When a neutral F vacancy in silver subfluoride (Ag2F) [P-3m1] (27-atom cell, F-rich) is calculated with GGA-PBE, the formation energy is 2.72 eV. When the neutral Ge vacancy (VGe) (next to 4 Ge) in trigonal GeSi2 [P3m1] (48-atom supercell, Ge-rich conditions) is calculated with GGA-PBEsol (remark: doubtful), the formation energy is 2.09 eV. When hexagonal LaGa2 [P6/mmm] is calculated with PET-OMAD-S (machine-learned potential), the volume is 23.0 Å³/atom. Experimentally, it has a volume of 23.79 Å³/atom (diffraction). When the (10-10) surface of Hf2ZrTa3N6 [P-62m] (9.2 Å film) is calculated with PET-OMat-S (machine-learned potential), the surface energy is 2.12 J/m2. We ran PBE+D3(BJ) on monoclinic YInTe2Cl2 [Pc] and found that its hole mass (harmonic mean over directions) is 0.743 m_e. We ran GGA-PBE on the rhombohedral Sn2CGe(11-20) surface [R3m] (7.8-Å-thick slab) (remark: doubtful: it includes the strain energy of another functional's geometry) and found that its surface energy is 0.48 J/m2. We ran GGA-PBE on tetragonal LaCeO2Te [I4mm] and found that its lattice constant a is 4.096 Å, its lattice constant c is 13.09 Å, its density is 6.636 g/cm³, its mean distance to the nearest neighbour is 2.603 Å and its shortest distance between two atoms is 2.359 Å. We ran PBE+D3(BJ) on monoclinic ordered Ta0.5Nb0.5SSe [Cm] and found that its lattice constant a is 12.31 Å, its lattice constant b is 3.363 Å, its lattice constant c is 5.851 Å, its density is 6.896 g/cm³, its mean distance to the nearest neighbour is 2.497 Å and its β of the conventional cell is 99.56 °. When the neutral Hg vacancy (VHg) in cubic ordered HgSe0.25S0.75 [P-43m] (periodic cell with 32 atoms) is calculated with SCAN, the computed gap between filled and empty levels is 0.000 eV. We ran vdW-DF-cx on trigonal ordered Mg0.375Zn0.625O [P3m1] and found that its computed widest gap near the Fermi level is 1.487 eV and its computed gap between filled and empty levels is 1.487 eV. We ran PBE+D3(BJ) on monoclinic CaPbI4 [P2/m] and found that its density is 5.133 g/cm³, its mean distance to the nearest neighbour is 3.145 Å, its mean distance from Pb to its 6 nearest neighbours is 3.230 Å and its mean distance from Ca to its 6 nearest neighbours is 3.129 Å. We ran r²SCAN on Si on the Al site (SiAl) (site 2 of 3) in monoclinic Al5GaSb6 [Cm] (6.67% Si doping) and found that its lattice constant a is 7.562 Å, its lattice constant b is 13.12 Å, its lattice constant c is 7.556 Å, its mean distance from the doped site to its 4 nearest neighbours is 2.662 Å and its change in volume per atom is -0.013 %.